{"formula": "Cs2Au4CdS4", "sg": "Ibam, orthorhombic", "xc": "PET-MAD-S 1.6 (machine-learned potential)", "cell volume per atom [Å³ per atom]": 28.0}
{"formula": "PtNi2", "sg": "P21/m, monoclinic", "case": "magnetic ordering: ferromagnetic", "xc": "GGA-PBE", "cell volume per atom [Å³ per atom]": 12.7}
{"formula": "HfTiO4", "sg": "P-4m2, tetragonal", "xc": "GGA-PBEsol", "cell volume per atom [Å³ per atom]": 10.2}
{"formula": "HfIr3Rh3As4", "sg": "Amm2, orthorhombic", "xc": "MACE-MPA-0 (machine-learned potential)", "cell volume per atom [Å³ per atom]": 15.9}
{"formula": "LiAu3", "sg": "Pm-3m", "xc": "r²SCAN", "cell volume per atom [Å³ per atom]": 16.3, "experiment": "volume = 15.68 Å³/atom (diffraction)"}
{"formula": "KMgSb", "sg": "P4/nmm, tetragonal", "xc": "PET-OMat-S (machine-learned potential)", "cell volume per atom [Å³ per atom]": 32.6, "experiment": "volume = 31.65 Å³/atom (diffraction)"}
{"formula": "TlInS2-III", "sg": "P63/mmc, hexagonal", "xc": "GGA-PBEsol", "cell volume per atom [Å³ per atom]": 23.3, "experiment": "volume = 23.43 Å³/atom (diffraction)"}
{"formula": "Sr2ScNbO6", "sg": "I4/m, tetragonal", "case": "ε_[100] = +1.5%, uniaxial", "xc": "LAK", "cell volume per atom [Å³ per atom]": 13.5}
{"formula": "W2Se3S", "sg": "Cm, monoclinic", "case": "+0.8% biaxial strain parallel to (001)", "xc": "r2SCAN+rVV10", "cell volume per atom [Å³ per atom]": 20.4}
{"formula": "MgZnSe2", "sg": "Cm, monoclinic", "case": "ε_[001] = -2.4%, uniaxial", "xc": "PET-OMat-S (machine-learned potential)", "cell volume per atom [Å³ per atom]": 25.1}
{"formula": "wurtzite AlSb", "case": "+1.2% biaxial strain parallel to (0001)", "xc": "MACE-MPA-0 (machine-learned potential)", "cell volume per atom [Å³ per atom]": 30.4, "experiment": "unstrained AlSb (F-43m): volume = 28.86 Å³/atom (diffraction)"}
{"formula": "3C-SiC", "sg": "F-43m, cubic", "case": "+0.5% biaxial strain parallel to (001)", "xc": "Tersoff (force field)", "cell volume per atom [Å³ per atom]": 10.4, "experiment": "unstrained SiC (F-43m): volume = 10.35 Å³/atom (diffraction)"}
{"formula": "LaCrGe3", "sg": "P63/mmc, hexagonal", "case": "-3% biaxial strain parallel to (0001)", "xc": "GGA-PBEsol", "cell volume per atom [Å³ per atom]": 17.6, "experiment": "unstrained LaCrGe3 (P63/mmc): volume = 19.20 Å³/atom (295 K, diffraction)"}
{"formula": "NiFe", "sg": "Pmm2, orthorhombic", "xc": "GGA-PBEsol", "cell volume per atom [Å³ per atom]": 10.9, "experiment": "NiFe (P4/mmm): volume = 11.49 Å³/atom (diffraction)"}
{"formula": "Sc5GaN6", "sg": "P2/m, monoclinic", "xc": "SevenNet-l3i5+D3(BJ) (machine-learned potential)", "cell volume per atom [Å³ per atom]": 11.0}
{"formula": "breithauptite (NiSb)", "case": "-1.5% biaxial strain parallel to (0001)", "xc": "GGA-PBE", "cell volume per atom [Å³ per atom]": 17.3, "experiment": "unstrained NiSb (P63/mmc): volume = 17.28 Å³/atom (diffraction)"}